Computed values

formula	space group	system	method	remark	result	experimental value
Sb$_3$SeS$_3$	P-1	-	r²SCAN+D4	-	formation energy -0.2 eV/atom	-
Al$_7$MgBa$_2$	P-4m2	-	r²SCAN+rVV10	-	formation energy -0.3 eV/atom	-
Heusler SnNbNi$_2$	-	-	r2SCAN	-	shear modulus G 49 GPa; Young's modulus 134 GPa	-
Zn$_8$Ag$_3$Ca$_3$(012) surface	Immm	-	r²SCAN+rVV10	-	E$_{vac}$ − E$_F$ 3.6 eV	-
NiSeO$_4$	Cmcm	-	r²SCAN+U	-	bulk elastic modulus 83 GPa	-
InAsSe$_3$	Cmc2$_1$	Cl$_{i}$ defect	the study of a defect in DD-RSH-CAM (with r²SCAN+rVV10's lattice and size correction)	-	donor ionisation energy E$_C$ − E$_D$ calculated with DD-RSH-CAM 0.35 eV; DD-RSH-CAM acceptor transition level of the defect relative to the valence band maximum 0.84 eV; depth of the deepest CTL from the closest band edge (DD-RSH-CAM functional) 0.54 eV	-
Al$_2$SrO$_4$	R-3m	-	HSE06	-	calculated band gap E$_g$ 3.8 eV	Al2SrO4 (P21): band gap = 6.5 eV
ThYN$_2$	P4/mmm	-	r2SCAN	-	shear modulus G 103 GPa; Young's modulus 259 GPa	-
β-BeO	-	-	r2SCAN	-	V/N 7 Å3/atom	volume = 6.97 Å³/atom (diffraction)
RhScGe(101) surface	Pnma	-	RPBE	-	energy of adsorption of CO (GGA-RPBE) -1.766 eV	-
tetragonal FeMoO₄Cl	P4/nmm	-	r²SCAN+U+rVV10	-	V/N 16 Å3/atom	volume = 16.24 Å³/atom (diffraction)
InCu$_3$Te$_4$	P-4m2	neutral V$_{Te}$ defect	r²SCAN+rVV10	-	total magnetic moment difference (cell with one vacancy minus perfect cell) 0.00 Bohr magnetons	-
CaCd2	Imma	neutral Ca vacancy	r2SCAN	-	total magnetic moment difference (cell with one vacancy minus perfect cell) 0.00 Bohr magnetons	-
La$_2$CaSb$_2$	P4/mbm	-	r2SCAN	-	formation energy -1.3 eV/atom	-
ordered CuIn$_{0.5}$Al$_{0.5}$TeSe	C2	-	HSE06	-	calculated lowest direct bandgap 1.29 eV	-
AgIr(SO4)2	C2/m	-	r²SCANh	-	V/N 13 Å3/atom	-
Li2O	Pnma	-	r2SCAN	-	formation energy -1.9 eV/atom	Li2O (Fm-3m): formation enthalpy = -596 kJ/mol (298 K)
β-VNaO$_3$	Pnma	-	HSE06	-	calculated lowest direct bandgap 4.75 eV	VNaO3 (C2/c): band gap = 3.1 eV (powder, 295 K, diffuse reflectance)
Ga$_2$PdCa	Cmcm	-	r²SCAN+rVV10	-	V/N 19 Å3/atom	-
FeCo$_2$O$_4$	Imma	-	HSE06 (on a learned potential's structures, which DFT didn't relax again where its forces were small, with any size correction from that potential's own relaxations, and in HSE06's lattice)	here with no correction for the supercell's size	O vacancy migration barrier along the lowest-energy path (HSE06) 1.24 eV	-
Co$_3$Ti$_5$	P4/mmm	-	r2SCAN	-	bulk elastic modulus 143 GPa	-
TlBaAg2Te4	I4mm	(107) surface	r2SCAN	-	γ$_{surf}$ 0.3 J m-2	-
cubic Sc$_2$O$_3$	-	-	NEVPT2	-	Cr³⁺ ⁴T2 band energy 2.003 eV; energy of the ⁴T1(F) ligand-field band of trivalent chromium 3.01 eV	-
Mg$_2$GeN$_2$	P4$_2$/mbc	-	r2SCAN	-	formation energy -0.6 eV/atom	-
SnZnAsP(110) surface	I2$_1$2$_1$2$_1$	slab: large	the study of adsorption in HSE06 (starting from r²SCAN's structures)	-	ΔE$_{ads}$(CO) at the HSE06 level -0.81 eV	-
ZnZr$_2$	I4/mmm	-	r²SCAN+rVV10	-	V/N 20 Å3/atom	-
Sb$_2$S$_3$	Pnma	-	HSE06+D3	-	net spin moment 0.0 μB/atom	-
ordered Mg$_{0.75}$Zn$_{0.25}$Te	P-43m	start: r²SCAN	G0W0 from r²SCAN	-	smallest direct quasiparticle gap from G0W0 on top of r2SCAN 3.49 eV; difference between the direct and fundamental band gaps (G0W0 from r2SCAN) 0.00 eV	-
ordered Mg$_{0.25}$Zn$_{0.75}$Se	P-43m	-	evGW0 from r²SCAN	-	E$_g$^dir (evGW₀) 3.23 eV	-
Al$_5$Sb$_3$Te$_3$	Cm	-	HSE06	-	calculated lowest direct bandgap 1.80 eV	-
Cs4KBi4	C2/m	-	r²SCAN+rVV10	-	V/N 50 Å3/atom	-
SmCoGa4	Cmcm	-	the RPA on formation and cohesion (on r²SCAN's orbitals)	from ferromagnetic hcp Co	E$_f$ (RPA) -0.55 eV/atom	-